When IrNi₂Li (Cmmm) is calculated with r²SCAN, the bulk modulus B0 is 188 GPa.
When NiNdCaO₄ (I4mm) is calculated with r²SCAN, the density ρ is 6.09 g/cm³, the formation energy with respect to competing phases is 30 meV atom⁻¹ and the electronic density of states at the Fermi level N(EF) is 0.09 per eV per atom.
When Ga₂Te₂Se (Imm2) is calculated with r2SCAN+rVV10, the bulk modulus B0 is 31 GPa. In experiments on Ga2Te2Se (defect zincblende, semi-periodic 2D vacancy structures, F-43m), the bulk modulus is 40.5 GPa (powder, 300 K, high-pressure X-ray diffraction in diamond anvil cell).
When LaSb₅O₉ (Cm) is calculated with r2SCAN+rVV10, the magnetic moment per atom is 0.0 μ_B/atom.